We ran r²SCAN on Hf2Re3Al [P63/mmc] and found that its shear modulus is 110 GPa and its Young's modulus is 287 GPa.
We ran r²SCAN on BPd₂Pt [Pnma] and found that its magnetic moment is 0.00 μB/atom.
When Na₂O₆SiU [P2₁/m] is calculated with r²SCAN, the magnetic moment is 0.00 μB/atom.
When FeKO₁₀Si₄ [P2₁2₁2] is calculated with r2SCAN+U, the magnetic moment is 0.00 μB/atom.
In the lab, CdO (Fm-3m) shows a cohesive energy of 148 kcal/mol. In the lab, CdO (monteponite, Fm-3m) shows a density of 8.2386 g/cm³ (X-ray). We ran r²SCAN on wurtzite cadmium(II) oxide and found that its density is 6.56 g/cm³, its energy above competing phases is 78 meV/atom and its cohesive energy is 3.13 eV/atom.
When InTaSe2 [P-6m2] is calculated with r²SCAN, the volume is 23.9 Å³/atom.
When YZnAsO [P63mc] is calculated with r2SCAN+rVV10, the volume is 17.5 Å³/atom.
We ran r2SCAN+U+rVV10 on Ag₁₄Co₁₆Mn₄O₄₂Te [P3] and found that its formation energy is -1.02 eV/atom.
When the (113) surface of TaRh6In5 [P4/mmm] is calculated with RPBE, the adsorption energy of H by RPBE is -0.44 eV, the adsorption energy of S by RPBE is -1.86 eV and the adsorption energy of H less that of S by RPBE is 1.42 eV.
When As₇BiMg₁₆N₂₄ [Pm] is calculated with r2SCANh, the volume is 12.2 Å³/atom.
We ran r²SCAN on 2H-CuAlO2 [P63/mmc] and found that its magnetic moment is 0.00 μB/atom.
We ran r²SCAN on CsCdAl2As3 [P42/mmc] and found that its volume is 27.1 Å³/atom.
We ran r²SCAN on the (101) facet of Co₅RhTa₂ [P4/mmm] and found that its work function is 4.46 eV.
We ran r2SCAN+rVV10 on Be₃Se₂Te [I4̄m2] and found that its magnetic moment is 0.00 μB/atom.
We ran r²SCAN on AsC₃Nb₂Zr₂ [R3̄m] and found that its volume is 13.7 Å³/atom.
When Cs₄S₃Sb₄Se₄Te [P1̄] is calculated with HSE, the theoretical least direct gap is 2.23 eV and the theoretical band gap with spin-orbit coupling is 2.12 eV.
When NiO₁₆Ti₇ [P2/c] is calculated with r²SCAN, the formation energy is -2.97 eV/atom.
When Gd₃O(CO₃)₃(OH) [R3] is calculated with an estimate of Ce³⁺'s light (PBEsol ΔSCF and a learned potential's force constants, scaled to measurement), the estimated energy of Ce³⁺'s 5d-4f emission is 3.25 eV.
We ran r²SCAN on AgAsS [Pnma] and found that its density is 5.08 g/cm³, its energy above competing phases is 17 meV/atom and its cohesive energy is 3.02 eV/atom.
When N₆RbSc₂Ti₃ [P3̄m1] is calculated with r²SCAN, the magnetic moment is 0.00 μB/atom.
Experimentally, SnSe (Pnma) has a formation enthalpy of -88.7 kJ/mol (298.15 K). We ran HSE06+D3 on tin monoselenide (SnSe) [Pnma] and found that its formation energy is -0.51 eV/atom.
We ran r²SCAN on CCuSc₂ [P4/nmm] and found that its shear modulus is 55 GPa and its Young's modulus is 143 GPa.
When CuIrMg [Imma] is calculated with GGA-PBEsol, the bulk modulus is 158 GPa.
We ran r²SCAN on RuSiAsP [Pmc21] and found that its magnetic moment is 0.00 μB/atom.